Simulation summary

At the GW (G₀W₀@HSE06) level, O₄SbTa (#88) shows a calculated E_g of 3.64 eV. Experimentally, O4SbTa (Pna21) has a band gap of 3.7 eV (powder, diffuse reflectance). At the HSE06 level, ordered Hf₁.₅Ti₀.₅CSi (#156) shows a calculated E_g of 0.00 eV.